BiCuS2 (space group Pnma, No. 62) / r2SCAN / volume 22.0 Å³ per atom [experiment: volume = 21.85 Å³/atom (diffraction)]
TbCuSn2 (space group P4/nmm, No. 129) / r2SCAN / shear modulus 38 GPa / Young's modulus 97 GPa
Cu2CdO4 (space group I41/a, No. 88) / r²SCAN+U / share of the heat-carrying phonons' scattering that is by four-phonon collisions at 300 K by the Boltzmann equation in r2SCAN+U 5.6 %
Ba2Sn3O8 (space group C2/m, No. 12) / an optimally tuned hybrid (PBE-based, with a spin-orbit correction) / calculated excess of the least direct gap over the band gap, by the optimally tuned hybrid 0.53 eV
FeIr (space group Pm-3m, No. 221) / r2SCAN / shear modulus 101 GPa / Young's modulus 267 GPa
HgCd2Te3 (space group Cmc21, No. 36) / r2SCAN / density 6.33 g/cm³ / energy above competing phases 8 meV/atom / cohesive energy 2.01 eV/atom
FeCo3Al2(103) slab (space group P4/mmm, No. 123) / r2SCAN / surface energy 2.45 J/m²
Ga2SiTe (space group I-42d, No. 122), temperature: 900, bands: hse06, doping: 19 / Boltzmann transport at a constant relaxation time (r²SCAN's bands fitted to HSE06's, with spin-orbit coupling) / Seebeck coefficient with 10¹⁹ electrons per cm³ at 900 K from the bands alone -498 μV/K / conductivity mass with 10¹⁹ electrons per cm³ at 900 K 0.42 mₑ / complexity factor with 10¹⁹ electrons per cm³ at 900 K 7.4 / peak power factor with electrons at 900 K for 10 fs 131.9 μW/(cm K²) / peak power factor with electrons at 900 K for 10 fs along the best axis 144.7 μW/(cm K²) / ratio of the best axis's peak power factor with electrons at 900 K to the worst axis's at that doping 1.4
Ag2CdSiSeS3 (space group Cm) / HSE06+D3 / net moment 0.00 μB per atom
Ir3Zn5 (space group Amm2, No. 38) / r2SCAN / volume 13.8 Å³ per atom
SrAg2Ga (space group Pnma) / r2SCAN / spin polarisation of the current, negative for the minority spin 0.00 % / lowest plasma frequency of any direction 1.76 eV / highest plasma frequency of any direction 3.45 eV / resistivity times mean free path 34.4 10⁻¹⁶ Ω m² / resistivity times mean free path, along the best axis 21.5 10⁻¹⁶ Ω m² / resistivity times mean free path, along the worst axis 61.7 10⁻¹⁶ Ω m²
Hf6NiAl2 (space group P-62m) / r2SCAN / density 11.26 g/cm³ / energy above competing phases -26 meV/atom / cohesive energy 5.97 eV/atom / states at Fermi level 0.80 per eV per atom
LaZn3As3 (space group Pnma, No. 62) / r²SCAN+rVV10 / density 6.31 g/cm³ / energy above competing phases -48 meV/atom / cohesive energy 3.35 eV/atom
Sr2OsTaO6(20-1) slab (space group C2/m, No. 12) / r2SCAN / work function 2.88 eV
gray antimony (Sb) / r²SCAN+rVV10 / exfoliation energy 23.2 meV/Å² / exfoliation energy without the dispersion term 8.9 meV/Å²
Tm3Os (space group Pnma, No. 62) / phonons alone in r²SCAN, at 300 K / mean free path of electrons at 300 K in r2SCAN 3.5 nm
EuAl2S4 (europium thioaluminate) (space group Cccm, No. 66) / r2SCAN (remark: the magnetic order is undecided) / largest atomic moment 6.90 μB / magnetisation 0.50 T / lead of parallel spins over the best other order 1 meV per magnetic atom
Ti3O5 (trititanium pentoxide) (space group C2/m, No. 12) / r2SCAN / volume 10.8 Å³ per atom [experiment: volume = 10.93 Å³/atom (diffraction)]
Pr2Ni (space group C2/m), (10-1) surface / r2SCAN / work function 2.57 eV
Dy3Ga5O12 (DGG) (space group Ia-3d, No. 230), (110) slab / r2SCAN / surface energy 2.23 J/m²
C15 LaMg2 (space group Fd-3m) / r2SCAN / phonon-limited resistivity at 300 K along the best direction in r2SCAN 54.01 μΩ cm
Ba2S3 (space group P21/c, No. 14) / r2SCAN / net moment 0.00 μB per atom
V2Mn3Al (space group Cmmm, No. 65) / r2SCAN / bulk modulus 102 GPa
Th2Cu2Sn (space group P4/mbm, No. 127), spin-orbit: if heavy / the Boltzmann equation for a metal (r²SCAN, scaled by Ziman's formula, with PBEsol's spin-orbit correction) / phonon-limited resistivity at 77 K by Ziman's formula in r2SCAN, with any correction for spin-orbit coupling 11.22 μΩ cm